DFT results

ScAgOSe (P4/nmm) by DFT (r2SCAN) -> elastic constant C44 6.42 GPa
Zr₈NiRuGa₂ (P422) by MACE-MPA-0 (machine-learned potential) -> elastic constant C44 40.86 GPa, Poisson's ratio (Hill average) 0.344, longitudinal speed of sound in a polycrystal 4.601 km/s, transverse speed of sound in a polycrystal 2.246 km/s, elastic Debye temperature 277.0 K
PtNiAl₂ (Fm3̄m) by DFT-LDA -> elastic constant C44 112.5 GPa, Poisson's ratio (Hill average) 0.376
Ti2SbBi (R-3m) by PET-OMat-S (machine-learned potential) -> elastic constant C44 41.11 GPa, Poisson's ratio (Hill average) 0.354, longitudinal speed of sound in a polycrystal 3.745 km/s, transverse speed of sound in a polycrystal 1.779 km/s, elastic Debye temperature 209.2 K
NbCu₂ (I4/mmm), lattice fixed to that of MoCu₂ by MACE-MPA-0 (machine-learned potential) -> elastic constant C44 104.7 GPa, Poisson's ratio (Hill average) 0.380, longitudinal speed of sound in a polycrystal 5.160 km/s, transverse speed of sound in a polycrystal 2.267 km/s, elastic Debye temperature 321.5 K
BaZrO₃ (R3̄) by DFT (r2SCAN) -> elastic constant C44 37.70 GPa, Poisson's ratio (Hill average) 0.325, longitudinal speed of sound in a polycrystal 5.412 km/s, transverse speed of sound in a polycrystal 2.758 km/s, elastic Debye temperature 362.2 K [measured: BaZrO3 (Pm-3m): Poisson's ratio 0.31, Debye temperature 544 K (from elastic constants, ultrasonic pulse echo)]
Ag₇Ga₂ (P3̄m1) by PET-OMat-S (machine-learned potential) -> elastic constant C44 12.57 GPa, Poisson's ratio (Hill average) 0.422, longitudinal speed of sound in a polycrystal 3.224 km/s, transverse speed of sound in a polycrystal 1.187 km/s, elastic Debye temperature 154.1 K
Ba2HfO4 (I4/mmm) by PET-OMAD-S (machine-learned potential) -> elastic constant C44 44.67 GPa, Poisson's ratio (Hill average) 0.276, longitudinal speed of sound in a polycrystal 5.086 km/s, transverse speed of sound in a polycrystal 2.827 km/s, elastic Debye temperature 368.9 K